Simulation summary

| Formula | Space group | System | Theory | Result | experimental value |
|---|---|---|---|---|---|
| α-MgSO$_4$ | - | - | DFT-r2SCAN | electronic contribution to the dielectric constant from r2SCAN 2.51 | - |
| ScNiRhSi$_3$ | I4/mmm | - | DFT-r2SCAN | intraband plasma energy at the r2SCAN level 3.66 eV; r2SCAN resistivity of a square wire of width 8 nm at 300 K 47.5 micro-ohm cm; electrical resistivity due to phonon scattering at 77 K, calculated with Ziman's formula and the r2SCAN functional 5.28 micro-ohm cm; Drude momentum relaxation time at T = 300 K calculated with r²SCAN 9.4 fs; relative temperature coefficient of the electron-phonon resistivity, d(ln ρ)/dT, at 300 K 0.376 % per K; resistivity anisotropy ρ$_{max}$/ρ$_{min}$ (r2SCAN) 2.04 | - |
| Ni2GaS3 | Cc | - | DFT-r2SCAN | crystal density 4.43 g/cm^3; energy above the convex hull of competing phases 48 meV/atom; cohesive energy (E$_{coh}$) 4.07 eV/atom; density of states at the Fermi level 0.09 per eV per atom | - |
| NaAg$_3$Al$_2$ | P6/mmm | - | DFT-r2SCAN | maximum zone-center phonon frequency without the nonanalytic correction 302 1/cm; frequency of the lowest-lying optical mode 47 1/cm; Na vibrational wavenumber (in phase with its own images) 136.5 1/cm | - |
| Tb | R-3m | (01-18) surface | r2SCAN+rVV10 | vacuum work function 2.81 eV | Tb (P63/mmc): work function 3 eV (quoted in a compiled table of the elements' work functions) |
| Sc$_2$N | R-3m | (10-17) face | r2SCAN+rVV10 | E$_{surf}$ 1.66 J/m2 | - |
| Ru3Si7 | Im-3m | (211) surface | DFT-PBEsol | E$_{surf}$ 1.55 J/m2 | - |
| ordered Cd$_{0.75}$Zn$_{0.25}$O | Pmn2$_1$ | - | DFT-r2SCAN | formation energy per atom -1.29 eV/atom | - |